{"formula": "GaAlB4N6", "sg": "P3m1, No. 156", "case": "Ge_Al, 1/4 substitution", "xc": "GGA-PBE", "cell length a [angstrom]": 2.761, "unit cell dimension c [angstrom]": 13.99, "average distance from the dopant site to its 4 nearest neighbors [angstrom]": 1.922, "ΔV_atom/V_atom [%]": 0.720}
{"formula": "AlBP2", "sg": "C2/m, No. 12", "case": "Ge_P (next to 1 B), x_Ge = 25%", "xc": "GGA-PBEsol", "cell length a [angstrom]": 12.12, "length of lattice vector b [angstrom]": 3.274, "unit cell dimension c [angstrom]": 6.480, "mean nearest-neighbor distance d_NN of the dopant site [angstrom]": 2.050, "ΔV_atom/V_atom [%]": 2.300}
{"formula": "Al2S3", "sg": "R-3c", "xc": "GGA-PBEsol", "cell length a [angstrom]": 6.024, "unit cell dimension c [angstrom]": 16.30, "density ρ [g/cm³]": 2.919, "avg. NN distance r_NN [angstrom]": 2.371, "shortest nearest-neighbor distance [angstrom]": 2.371, "measured": "density 2.36 g/cm³ (γ)"}
{"formula": "Hf3ZrO8", "sg": "P-4m2", "case": "Ta substituting for Zr, 1 in 4", "xc": "GGA-PBE", "cell length a [angstrom]": 3.596, "unit cell dimension c [angstrom]": 10.46, "average distance from the dopant site to its 4 nearest neighbors [angstrom]": 2.005, "ΔV_atom/V_atom [%]": -0.278}
{"formula": "GaScO3", "sg": "Cm, No. 8", "xc": "GGA-PBEsol", "cell length a [angstrom]": 12.65, "length of lattice vector b [angstrom]": 3.163, "unit cell dimension c [angstrom]": 6.030, "density ρ [g/cm³]": 4.632, "avg. NN distance r_NN [angstrom]": 1.920, "mean interatomic distance between scandium and its 4 nearest neighbouring atoms [angstrom]": 2.009}
{"formula": "SrSnP", "sg": "P4/nmm, No. 129", "xc": "r²SCAN", "cell length a [angstrom]": 4.381, "unit cell dimension c [angstrom]": 8.984, "measured": "a = 4.345, c = 8.942 Å (NbCrN type)"}
{"formula": "Fe3Co2Ni", "sg": "P4/mmm", "xc": "GGA-PBE", "cell length a [angstrom]": 2.871, "unit cell dimension c [angstrom]": 8.372, "density ρ [g/cm³]": 8.281, "avg. NN distance r_NN [angstrom]": 2.457, "mean interatomic distance between nickel and its 14 nearest neighbouring atoms [angstrom]": 2.627}
{"formula": "HfZrSi2O8", "sg": "I-4m2, No. 119", "case": "Sb_Si (site 2 of 2), x_Sb = 25%", "xc": "GGA-PBEsol", "cell length a [angstrom]": 6.626, "unit cell dimension c [angstrom]": 6.176, "average distance from the dopant site to its 4 nearest neighbors [angstrom]": 1.987, "ΔV_atom/V_atom [%]": 4.494}
{"formula": "PbSbS2Br", "sg": "C2/m, No. 12", "case": "Cl_S (4-fold site), 1/12 substitution", "xc": "r²SCAN", "cell length a [angstrom]": 13.69, "length of lattice vector b [angstrom]": 4.245, "unit cell dimension c [angstrom]": 10.33, "average distance from the dopant site to its 4 nearest neighbors [angstrom]": 3.014, "ΔV_atom/V_atom [%]": 3.262}
{"formula": "CrNbO4", "sg": "I-4m2", "xc": "r²SCAN", "cell length a [angstrom]": 3.899, "unit cell dimension c [angstrom]": 9.465}
{"formula": "YAl2", "sg": "Fd-3m", "case": "Si substituting for Al, 1 in 16", "xc": "r²SCAN", "cell length a [angstrom]": 7.823, "average distance from the dopant site to its 6 nearest neighbors [angstrom]": 2.777, "ΔV_atom/V_atom [%]": -1.056}
{"formula": "Zn2STe", "sg": "R3m", "xc": "GGA-PBEsol", "cell length a [angstrom]": 4.049, "unit cell dimension c [angstrom]": 19.87}
{"formula": "ordered AlAs0.5Sb0.5", "sg": "Cm, No. 8", "xc": "GGA-PBE", "cell length a [angstrom]": 14.00, "length of lattice vector b [angstrom]": 4.232, "unit cell dimension c [angstrom]": 7.329, "density ρ [g/cm³]": 3.894, "avg. NN distance r_NN [angstrom]": 2.539, "∠(a, c) of the conventional cell [°]": 100.1}
{"formula": "WTaGeSi3", "sg": "P4mm, No. 99", "xc": "GGA-PBEsol", "cell length a [angstrom]": 3.249, "unit cell dimension c [angstrom]": 8.088, "density ρ [g/cm³]": 10.15, "avg. NN distance r_NN [angstrom]": 2.633, "mean interatomic distance between tantalum and its 10 nearest neighbouring atoms [angstrom]": 2.696}
{"formula": "TiPtSi", "sg": "Pnma, No. 62", "case": "As_Si, x_As = 12.5%", "xc": "r²SCAN", "cell length a [angstrom]": 6.370, "length of lattice vector b [angstrom]": 3.806, "unit cell dimension c [angstrom]": 7.373, "average distance from the dopant site to its 9 nearest neighbors [angstrom]": 2.630, "ΔV_atom/V_atom [%]": 0.828}
{"formula": "alpha-germanium monoselenide", "sg": "Pnma, No. 62", "xc": "rev-vdW-DF2", "cell length a [angstrom]": 10.97, "length of lattice vector b [angstrom]": 3.884, "unit cell dimension c [angstrom]": 4.390, "density ρ [g/cm³]": 5.382, "avg. NN distance r_NN [angstrom]": 2.589, "avg. interlayer spacing [angstrom]": 5.487, "measured": "a = 10.833, b = 3.836, c = 4.395 Å (orthorhombic alpha-GeSe, single crystal, 250.7 K, Pnma setting, single-crystal XRD, on the paper's own axes), density 5.56 g/cm³ (orthorhombic)"}
{"formula": "LuTaO4", "sg": "P2/c", "case": "Nb substituting for Ta, 1 in 4", "xc": "GGA-PBE", "cell length a [angstrom]": 5.011, "length of lattice vector b [angstrom]": 5.739, "unit cell dimension c [angstrom]": 5.242, "average distance from the dopant site to its 6 nearest neighbors [angstrom]": 2.024, "ΔV_atom/V_atom [%]": -0.309}
{"formula": "SrFeCO2", "sg": "P4/mmm", "case": "Cr substituting for Fe, 1 in 6", "xc": "GGA-PBE", "cell length a [angstrom]": 4.027, "unit cell dimension c [angstrom]": 3.714, "average distance from the dopant site to its 6 nearest neighbors [angstrom]": 1.923, "ΔV_atom/V_atom [%]": 0.646}
{"formula": "ordered Mg0.25Zn0.75O", "sg": "Cm, No. 8", "case": "N_O (site 1 of 4), 1-in-16 doping, with -2.4% equibiaxial strain parallel to (11-20)", "xc": "GGA-PBEsol", "cell length a [angstrom]": 5.488, "length of lattice vector b [angstrom]": 3.357, "unit cell dimension c [angstrom]": 10.10, "average distance from the dopant site to its 4 nearest neighbors [angstrom]": 1.982, "ΔV_atom/V_atom [%]": 0.586}
{"formula": "AlBAs2", "sg": "I2_12_12_1, No. 24", "case": "P_As (site 1 of 3), 1/16 substitution", "xc": "GGA-PBEsol", "cell length a [angstrom]": 5.229, "length of lattice vector b [angstrom]": 5.355, "unit cell dimension c [angstrom]": 20.23, "average distance from the dopant site to its 2 nearest neighbors [angstrom]": 2.022, "ΔV_atom/V_atom [%]": -0.889}
{"formula": "calcite-type FeBO3", "sg": "R-3c", "xc": "GGA-PBE", "cell length a [angstrom]": 4.660, "unit cell dimension c [angstrom]": 14.62, "measured": "a = 4.628, c = 14.488 Å (calcite type, 298 K, X-ray powder diffraction)"}
{"formula": "cubic cadmium sulphide", "sg": "F-43m, No. 216", "xc": "GGA-PBEsol", "cell length a [angstrom]": 5.824, "measured": "a = 5.832 Å (X-ray diffraction)"}
{"formula": "MgZnW2O8", "sg": "P2, No. 3", "case": "Nb_W (site 2 of 2), 1/4 substitution", "xc": "GGA-PBE", "cell length a [angstrom]": 4.738, "length of lattice vector b [angstrom]": 5.807, "unit cell dimension c [angstrom]": 5.000, "average distance from the dopant site to its 6 nearest neighbors [angstrom]": 2.029, "ΔV_atom/V_atom [%]": 0.828}
{"formula": "ScGa2AlO6", "sg": "R3", "case": "Hg substituting for Al, 1 in 4", "xc": "GGA-PBE", "cell length a [angstrom]": 5.149, "unit cell dimension c [angstrom]": 13.90, "average distance from the dopant site to its 6 nearest neighbors [angstrom]": 2.298, "ΔV_atom/V_atom [%]": 4.583}